plumbous bromide (space group P3̄m1, #164) | HSE06@PBE | calculated minimum direct band gap 3.230 eV [measured: PbBr2 (Pnma): band gap 4.1 eV (8 K, two-photon excitation spectroscopy)]